We ran hybrid DFT (HSE06) on the hexagonal cadmium selenide(10-10) surface (14.9 Å thick film) and found that its theoretical band-gap energy is 1.96 eV. In the lab, bulk CdSe (hexagonal, P63mc) shows a band gap of 1.7 eV.
We ran DFT-PBEsol on tetragonal W3MoO12 [P4mm] (remark: doubtful: the gap is so narrow that the bands may be crossed or inverted) and found that its theoretical band-gap energy is 0.13 eV.
We ran HSE06@PBE on MoSeS [C2/m] and found that its theoretical band-gap energy is 1.35 eV. In the lab, MoSeS (P3m1) shows a band gap of 1.96 eV (film, 1 layer, 13 K, scanning tunnelling spectroscopy).
When the orthorhombic ruthenium disulfide(001) surface [Pnnm] (19.8 Å thick film) is calculated with DFT-PBE, the theoretical band-gap energy is 0.17 eV. Measurements on bulk RuS2 (pyrite, Pa-3) find a band gap of 1.3 eV (indirect, approximate, optical absorption).
When rhombohedral Sc2AlBiO6 [R3] is calculated with PBEsol0, the theoretical band-gap energy is 4.71 eV.
When the fluorite calcium fluoride(111) surface (15.9 Å thick film) is calculated with WC, the theoretical band-gap energy is 6.71 eV. As measured, bulk CaF2 (Fm-3m) has a band gap of 12.0 eV (approximate value).
When In6Ga6P9SbAs2 [Pm] is calculated with HSEsol, the theoretical band-gap energy is 1.11 eV.
When the antifluorite magnesium germanide(111) surface (18.4 Å thick film) is calculated with HSE06+D3(BJ), the theoretical band-gap energy is 0.77 eV. As measured, bulk Mg2Ge (CaF2 type, Fm-3m) has a band gap of 0.57 eV (indirect, optical).